Computed values

Q: What does PBE give for molybdenum mononitride (MoN) [No. 194]?
A: The average volume per atom is 10.1 Å3/atom.
Measurements on MoN (P63mc) find a volume of 10.01 Å³/atom (diffraction).

Q: What does PBE give for CdZn₃S₂Te₂ [No. 115] (biaxial ε_∥ = -1.6%, (001) plane)?
A: The lattice parameter a is 4.120 Å, the lattice constant c is 12.07 Å, the volumetric mass density is 5.090 g cm⁻³, the mean distance to the closest neighbouring atom is 2.513 Å, the shortest S nearest-neighbour distance is 2.407 Å and the distance from S to its farthest first-shell neighbor is 2.415 Å.

Q: What does HSE06@PBE give for Bi2O2Se [I4/mmm]?
A: The calculated electronic band gap is 1.21 eV.

Q: What does PBEsol give for tantalum diarsenide (TaAs₂) [No. 12]?
A: The lattice parameter a is 9.345 Å, the unit-cell parameter b is 3.373 Å, the lattice constant c is 7.755 Å, the volumetric mass density is 10.35 g cm⁻³, the mean distance to the closest neighbouring atom is 2.595 Å and the angle β between the conventional lattice vectors a and c is 119.7 deg.
When TaAs2 (C2/m) is measured, a = 9.329, b = 3.385, c = 7.753 Å (powder XRD, on the paper's own axes) and the density is 10.34 g/cm³ (NbAs2 type, X-ray density, X-ray diffraction).

Task: estimate the revPBE result for niobium monophosphide (NbP) [No. 225].
Answer: DOS near E_F (about ±0.2 eV) 0.768 states/eV per atom and energy difference ΔE with respect to the I41md phase 394.6 meV per atom

Task: estimate the PBEsol result for Si₂AlMo₂N₅ [No. 160].
Answer: formation energy from the elements -0.62 eV/atom

Task: estimate the PBE result for face-centered cubic elemental antimony.
Answer: DOS near E_F (about ±0.2 eV) 0.716 states/eV per atom and average Fermi velocity 13.52 10⁵ m/s

Task: estimate the PBEsol result for HfZrO4 [Pc] (at 10 GPa) (remark: doubtful).
Answer: distance from Hf to its farthest first-shell neighbor 2.171 Å

Q: What does PET-OMat-S (machine-learned potential) give for γ′-trinickel aluminide [No. 221] (at 8 GPa)?
A: The average volume per atom is 10.8 Å3/atom.

Q: What does PBE give for anatase-type zirconium(IV) oxide?
A: The average volume per atom is 14.5 Å3/atom.
Experiment gives ZrO2 (P21/c) a volume of 11.73 Å³/atom (298 K, diffraction).

Task: estimate the rSCAN result for SnSiS [P4/nmm] (at 6 GPa).
Answer: DOS near E_F (about ±0.2 eV) 0.200 states/eV per atom

Q: What does revPBE give for rock salt indium(II) telluride?
A: The DOS near E_F (about ±0.2 eV) is 0.431 states/eV per atom.

Task: estimate the SCAN result for Ta₂ZnSn [No. 47] (biaxial ε_∥ = +1.6%, (001) plane) (remark: doubtful).
Answer: average Fermi velocity 4.719 10⁵ m/s

Q: What does PBEsol give for Ag₉InSnBi [No. 38] (+1.5% strain along the [100] axis, no transverse cell relaxation)?
A: The mean distance to the closest neighbouring atom is 2.905 Å, the shortest Ag nearest-neighbour distance is 2.879 Å and the distance from Ag to its farthest first-shell neighbor is 3.111 Å.

Task: estimate the PBE result for InGa₃B₄O₁₂ [No. 155] (biaxial ε_∥ = -1.6%, (0001) plane).
Answer: average volume per atom 9.6 Å3/atom

Task: estimate the PBE result for Zr4Co7Ge6 [Im-3m] (+0.5% uniaxial strain along [110]).
Answer: volumetric mass density 8.207 g cm⁻³, mean distance to the closest neighbouring atom 2.520 Å, shortest Co nearest-neighbour distance 2.432 Å, distance from Co to its farthest first-shell neighbor 2.520 Å and mean transverse strain ε_trans -0.119 %

Task: estimate the r2SCAN result for Cr₂ZrCN₂ [No. 107] (biaxial ε_∥ = -2.4%, (001) plane).
Answer: out-of-plane strain normal to (001) 1.046 %

Q: What does PBE give for TaW₃Si₈ [No. 139] (+3% strain along the [001] axis, no transverse cell relaxation)?
A: The mean distance to the closest neighbouring atom is 2.663 Å, the shortest Ta nearest-neighbour distance is 2.669 Å and the distance from Ta to its farthest first-shell neighbor is 2.747 Å.

Task: estimate the GFN1-xTB (tight binding) result for Ge₇Si [No. 156].
Answer: lowest optical-branch frequency at the BZ center (negative for an imaginary mode) 43.11 cm-1

Task: estimate the PBE result for HfZrGeSiO8 [I-4] (+1.6% biaxial strain in the (001) plane, other dimensions held).
Answer: E_strained − E_unstrained 9.159 meV per atom and mean in-plane stress σ_∥ (positive = tensile) 8.545 GPa

Q: What does LDA give for Pb₂Zr₂N₃F₃ [No. 47] (at 5 GPa)?
A: The average volume per atom is 13.9 Å3/atom.

Task: estimate the PET-MAD-S 1.6 (machine-learned potential) result for NaSnIBr₂ [No. 123].
Answer: stiffness matrix element C44 2.84 GPa

Q: What does PBE give for Fe2PtPd [P4/mmm]?
A: The average volume per atom is 13.9 Å3/atom.

Task: estimate the PBE result for Ge2N2O [Cmc21] (+2.4% uniaxial strain along [001]).
Answer: directionally averaged hole effective mass (harmonic mean) 1.570 m0, E_strained − E_unstrained 5.578 meV per atom and longitudinal stress in uniaxial tension (+) or compression (−) 5.426 GPa